DFT results

With LDA, we obtain for a (11-20)-oriented InGa3N2As2 surface (R3m) (9.1 Å thick layer) an ionization potential (IP) of 4.77 eV.

Calculations on a (11-20)-oriented MoAlN2 surface (P3m1) (6.0 Å thick layer) with r2SCAN yield an ionization potential (IP) of 3.82 eV.

Calculations on a (1 0 0)-oriented CsO3 surface (P21/c) (11.6 Å thick layer) with LDA yield an ionization potential (IP) of 4.03 eV.

With r2SCAN, we obtain for a vanadium substitutional on Sn in a sheet of HfSnPtSe6 (1 out of 4) an ionization potential (IP) of 5.99 eV.

With rMS-RPBEl, we obtain for a (11-20)-oriented CsNaPH surface (P3m1) (15.2 Å thick layer) an ionization potential (IP) of 2.69 eV.

With HSE12, we obtain for Vac_S× (site 2 of 7) in a sheet of Hf4S7Se (simulation box of 36 atoms) an ionization potential (IP) of 4.87 eV.

Calculations on an isolated sheet of InGa3Se3S with HSEsol yield an ionization potential (IP) of 6.49 eV.

When GeS (orthorhombic layered, Pnma) is measured, the ionisation energy is 5.74 eV (XPS). With HSE06, we obtain for an isolated sheet of GeS (P63mc) (2-layer) (remark: doubtful) an ionization potential (IP) of 6.76 eV.

With r2SCAN+rVV10, we obtain for a (0 1 0)-oriented Si surface (P21/m) (d_slab = 3.8 Å, hydrogen termination) an ionization potential (IP) of 5.77 eV.

Calculations on a (0 0 1)-oriented Mg4VO5 surface (I4/m) (4.2 Å thick layer) with N12-SX (remark: not the ground state) yield an ionization potential (IP) of 2.61 eV.

With SOGGA, we obtain for a (0 1 0)-oriented Pb5Sn2S7 surface (P-1) (13.0 Å thick layer) an ionization potential (IP) of 4.29 eV.

Calculations on a (1 0 0)-oriented InAl4Sb5 surface (I-4m2) (4.4 Å thick layer) with HISS+SOC yield an ionization potential (IP) of 5.53 eV.

With PBEsol, we obtain for the (100) surface of BaMgBiF (P4/nmm) (11.6 Å film) an ionization potential (IP) of 3.31 eV.

With r2SCAN, we obtain for a (1 0 0)-oriented Lu2TlF7 surface (Cmmm) (3.4 Å thick layer) an ionization potential (IP) of 8.69 eV.

Calculations on a (11-20)-oriented Si4CGe3 surface (P3m1) (9.2 Å thick layer) with vdW-DF2 yield an ionization potential (IP) of 5.10 eV.

Calculations on a (1 0 0)-oriented In4AlSb5 surface (I-4m2) (9.1 Å thick layer) with PBEsol yield an ionization potential (IP) of 4.63 eV.

Calculations on a (1 0 0)-oriented Sn3Ge2Si surface (I-4m2) (d_slab = 6.5 Å, hydrogen termination) with r2SCAN+D3(BJ) yield an ionization potential (IP) of 4.74 eV.

With PBEsol, we obtain for an isolated sheet of ScSe2 an ionization potential (IP) of 6.00 eV.

Calculations on a (10-10) film of Li3LaAs2 (about 11 Å thick, with Na for the outermost Li) with HSE06 yield an ionization potential (IP) of 3.21 eV.

With mBEEF, we obtain for an isolated sheet of Bi2Sb2S3Se3 (Pmc21) (2-layer) (remark: doubtful) an ionization potential (IP) of 5.83 eV.

Calculations on a (1 0 0)-oriented SrMg2Sn2 surface (P4/nmm) (7.1 Å thick layer) with MS-PBEl yield an ionization potential (IP) of 2.96 eV.

Calculations on a (1 1 1)-oriented Rb2ReBr6 surface (Fm-3m) (12.1 Å thick layer) with r2SCAN (remark: not the ground state) yield an ionization potential (IP) of 5.87 eV.

With HSE06, we obtain for the (101) surface of Sr2SbBr (I41/amd) (11.6 Å film) an ionization potential (IP) of 3.33 eV.

Calculations on a (11-20)-oriented BaZnGe surface (P63/mmc) (4.4 Å thick layer) with r2SCAN yield an ionization potential (IP) of 2.73 eV.